Computed values

crystal & symmetry & system & method & remark & calculated direct band gap [eV] & lab value \\
\hline
orthorhombic InS & - & - & HSE06+D3(BJ) & - & 2.306 & smallest direct gap 2.58 eV (orthorhombic, single crystal, 10 K, optical absorption) \\
NaPZn & P4/nmm & +3% uniaxial strain along [001] & DFT-PBE & - & 0.820 & - \\
ordered Ge0.5Si0.5C & P3m1 & +1% biaxial strain in the (0001) plane & GFN1-xTB (tight binding) & - & 3.383 & - \\
ordered AlP0.25As0.75 & Pmm2 & -0.8% biaxial strain in the (001) plane & DFT-PBEsol & - & 1.303 & - \\
YInGa2O6 & P-3m1 & on the lattice of ScInGa2O6 & PBE0 & - & 5.030 & - \\
Ga2PAs & P3m1 & - & PBE0 & - & 2.362 & GaP0.5As0.5 (alloy, F-43m): smallest direct gap 2.04 eV (polycrystal, 1e+17 carriers per cm³, 300 K, electroreflectance) \\
Ba2ZrTiO6 & P4/mmm & +3% biaxial strain in the (001) plane & revTPSS & - & 2.004 & - \\
B2NP & - & two-dimensional (2D) nanosheet, -0.8% uniaxial strain along a shortest lattice vector & hybrid DFT (HSE06) & - & 2.712 & - \\
zinc-blende Si0.5Sn0.5 & - & +2% uniaxial strain along [111] & revPBE & doubtful: the gap is so narrow that the bands may be crossed or inverted & 0.035 & - \\
β-GaS & P63/mmc & - & GW (G0W0@PBE) & - & 2.932 & smallest direct gap 2.83 eV (single crystal, 298 K, peak position, possibly excitonic, reflection peak) \\
Ge4SSeTe2 & Pm & - & DFT (r2SCAN) & - & 0.739 & - \\
NbO5Ta & Pm & - & GW (G0W0@PBE) & - & 3.620 & - \\
monoclinic O2Zr & P2_1/c & -1% uniaxial strain along [001] & DFT-PBE & - & 3.665 & unstrained O2Zr (monoclinic, P21/c): smallest direct gap 5.3 eV (electron energy loss spectroscopy) \\
AlB2N3 & Fmm2 & at 3 GPa & GW (G0W0@PBE) & - & 4.916 & - \\
ordered In0.5Ga1.5O3 & R3 & +1.5% uniaxial strain along [0001] & HSE06@PBE & - & 3.830 & In0.5Ga1.5O3 (alloy, monoclinic beta-Ga2O3 type (dominant), C2/m): band gap 4.55 eV (film) \\
ilmenite-type MgO3Sn & R-3 & at 3 GPa & HSE06@PBE & - & 4.776 & - \\
WO3 & P4/nmm & -1.5% biaxial strain in the (110) plane & DFT (LDA) & - & 0.533 & unstrained WO3 (P21/c): smallest direct gap 3.5 eV (direct optical gap, photoelectrochemical) \\
ordered Cd0.5Zn0.5S & P-4m2 & +1% uniaxial strain along [110] & hybrid DFT (HSE06) & - & 2.346 & - \\
alpha-cristobalite O2Si & P4_12_12 & - & HSE06@PBE & - & 7.406 & O2Si (P42/mnm): optical gap 8.75 eV (single crystal, 290 K, optical absorption threshold) \\
BiSbSeTe2 & - & two-dimensional (2D) nanosheet, +1.5% uniaxial strain along a shortest lattice vector & DFT (r2SCAN) & - & 1.198 & - \\
As2STe2 & R3m & - & HSE06@PBE & - & 0.504 & - \\
orthorhombic BaCl2 & - & - & HSE06@PBE & - & 6.358 & - \\
Sc2Sb2Se3Te3 & Cm & - & rev-vdW-DF2 & - & 0.955 & - \\
MgTe & P6_3/mmc & at 6 GPa & HSE06@PBE & - & 1.360 & MgTe (F-43m) at ambient pressure: band gap 3.67 eV (2 K) \\